- LuCuO$_{2}$ in P6$_{3}$/mmc: SevenNet-l3i5 (machine-learned potential) volume 14.5 Å3/atom
- α-PbO, +3% biaxial strain parallel to (110): DFT-LDA volume 20.5 Å3/atom [experiment: unstrained PbO (P4/nmm): volume 19.67 Å³/atom (182 K, diffraction)]
- V2Sn in I4/mmm, at 3 GPa: GGA-PBEsol volume 15.1 Å3/atom
- AlGaTe5 in I-4: rSCAN volume 32.9 Å3/atom